GdPt5Al2 (I4/mmm) / DFT-LDA / net moment: 0.88 μB per atom
TaNbMn (Imma) / PBEsol+SOC / net moment: 0.21 μB per atom
Cu2NiSiO4 (P2/m), +1.6% uniaxial strain along [001] / DFT (r2SCAN) / net moment: 0.25 μB per atom
Co2AlGe (P4/mmm) / DFT (r2SCAN) / net moment: 0.34 μB per atom
M'-gadolinium tantalate, +1.5% [010]/[100] shear strain / DFT (r2SCAN) / net moment: 1.17 μB per atom [experiment: unstrained GdTaO4 (C2/c): saturation moment per atom = 1.147 μB (powder, saturating magnetisation at 2 K and 9 T)]
AgNi2VS4 (P-42m), uniaxially strained by +1.2% along [110] / OFR2 / net moment: 0.24 μB per atom
CrAl3 (I4/mmm) / DFT (PBEsol) (remark: not the ground state) / net moment: 0.25 μB per atom
HgMn3S2Te2 (R3m) / DFT-LDA (remark: not the ground state) / net moment: 1.82 μB per atom
RuCo2GeSi2 (P4mm) / HISS / net moment: 0.33 μB per atom
L12 MnNi3 (Pm-3m) / DFT (r2SCAN) / net moment: 1.39 μB per atom [experiment: saturation moment per atom = 1.015 μB (ordered, annealed 3 weeks at 470 C, extrapolated to infinite field and 0 K, specific magnetization)]
YCo2P2 (I4/mmm), -1.6% (100) biaxial strain / DFT (PBEsol) / net moment: 0.23 μB per atom
MoIn2SbO8 (Cmmm) / DFT (r2SCAN) (remark: not the ground state) / net moment: 0.08 μB per atom
Mn2CoIn (F-43m), -1% (111) biaxial strain / DFT (PBEsol) (remark: not the ground state) / net moment: 1.88 μB per atom [experiment: unstrained Mn2CoIn (F-43m): saturation moment per atom = 0.475 μB (polycrystal, 5 K, SQUID)]
MgLa2VO6 (R-3) / hybrid DFT (HSE06) / net moment: 0.10 μB per atom
Cu2Sb-type MnAlGe (P4/nmm), -1% biaxial strain in the (110) plane / DFT (PBEsol) / net moment: 0.58 μB per atom [experiment: unstrained MnAlGe (Cu2Sb type, P4/nmm): saturation moment per atom = 0.567 μB (spontaneous moment)]
VRuIr2O8 (Immm) / SCAN / net moment: 0.12 μB per atom